Simulation summary

alpha-elemental tin in Fd3̄m, #227, 4 GPa | AM05 | average volume per atom 32.5 Å³/atom [experiment: Sn (Fd-3m) at ambient pressure: volume = 34.19 Å³/atom (diffraction)]